Simulation summary

| formula | symmetry | system | method | remark | E_vac − E_F [eV] | lab value |
|---|---|---|---|---|---|---|
| ordered Mo0.25W0.75Te2 | - | 2D sheet | rSCAN | - | 4.6 | - |
| monoclinic CoNiSi2(100) slab | P21 | 4.5 Å film | PBE | - | 4.7 | - |
| 1T-TaS2 | P-3m1 | sheet, 4 layers | LDA | - | 5.4 | TaS2 (P-3m1): work function 5.2 eV |
| orthorhombic ordered Mo0.5W0.5Si2(100) slab | Cmmm | 9.0 Å film | PBEsol | - | 4.4 | - |
| HfTiSi2 | P21/m | (010) surface, 5.6 Å film | PBEsol | - | 4.0 | - |
| MAX-phase Ta2GaC(10-10) slab | - | 8.0 Å film | PBEsol | - | 4.3 | - |
| rhombohedral Mg5Au(10-10) slab | R32 | 9.3 Å film | LDA | - | 3.1 | - |
| OsSbSe | P21/c | (001) surface, 11.8 Å film | PBE | - | 4.6 | - |
| NiAs-type chromium monotelluride(11-20) slab | P63/mmc | 6.1 Å film | PBE | - | 4.1 | - |
| monoclinic NbSnS4 | P2/m | 2D sheet, 2 layers | optB88-vdW | - | 6.2 | - |
| ordered HfS0.5SeTe0.5 | - | Nb replacing Hf (NbHf) (next to 2 S, 2 Se and 2 Te) in a sheet, 25% Nb | PBEsol | doubtful | 4.8 | - |
| tetragonal TiCu(110) slab | P4/mmm | 5.6 Å film | PBE | - | 3.9 | - |
| ordered Sb2S1.5Te1.5 | - | Sn replacing Sb (SnSb) (site 2 of 2) in a sheet, 1 in 8 | SCAN | doubtful | 5.2 | - |
| R8 Ge | R-3 | (11-20) surface, 17.5 Å film, hydrogen-capped | PBE | doubtful | 4.2 | - |
| Mn3Ir | - | slab model of the (0001) surface, about 8 Å thick, with Al for the outermost Mn | vdW-DF-cx | - | 4.6 | - |
| tetragonal Sr2HfRuO6(100) slab | I4/m | 11.2 Å film | PBEsol | - | 4.3 | - |
| rhombohedral TiHfCN(11-20) slab | R3m | 9.4 Å film | vdW-DF-cx | - | 3.1 | - |
| hexagonal tantalum diselenide (TaSe2) | P63/mmc | 2D sheet, 4 layers | PBE+D3(BJ) | - | 5.4 | TaSe2 (P63/mmc): work function 5.5 eV (film, 4 layers, in-situ ultraviolet photoemission) |
| hexagonal ZrBeSi(11-20) slab | P63/mmc | 7.4 Å film | PBEsol | - | 4.6 | - |
| hcp zirconium(11-20) slab | - | 11.1 Å film | PBEsol | - | 3.2 | Zr (P63/mmc): work function 4.1 eV (thermionic emission) |
| rocksalt scandium monosulfide(110) slab | Fm-3m | 5.5 Å film | optB86b-vdW | - | 3.1 | - |
| tetragonal BaNiS2(100) slab | P4/nmm | 10.8 Å film | LDA | - | 4.0 | - |
| rocksalt zirconium nitride(001) slab | Fm-3m | 13.7 Å film | BLYP | - | 2.0 | ZrN (Fm-3m): work function 3.9 eV |
| monoclinic SnSi3CGe3(010) slab | Cm | 9.6 Å film | PBE | - | 4.6 | - |
| rocksalt scandium antimonide(001) slab | - | 14.7 Å film | PBE | - | 4.2 | - |
| HfS3 | - | As substituting for S (4-fold site) in a sheet, 16.7% As | RPBE | doubtful | 5.5 | - |
| monoclinic MoReS4 | C2/m | 2D sheet, 2 layers | PBE+D3(BJ) | - | 4.4 | - |
| CuAl2-type Zr2Ni(101) slab | - | 4.1 Å film | r2SCAN | - | 3.6 | - |
| rhombohedral carbon (C) | R-3m | 2D sheet, 1 layer | HSEsol | doubtful | 4.4 | C (graphene, P63/mmc): work function 4.6 eV (monolayer) |
| tetragonal SrAg2As2(100) slab | P4/nmm | 4.4 Å film | revPBE+D3(BJ) | - | 4.0 | - |
| orthorhombic PdNiGeSi(010) slab | Pmn21 | 11.5 Å film | r2SCAN | - | 4.8 | - |
| hexagonal Mg2PtSi(10-10) slab | P63/mmc | 7.4 Å film | PBEsol | - | 3.7 | - |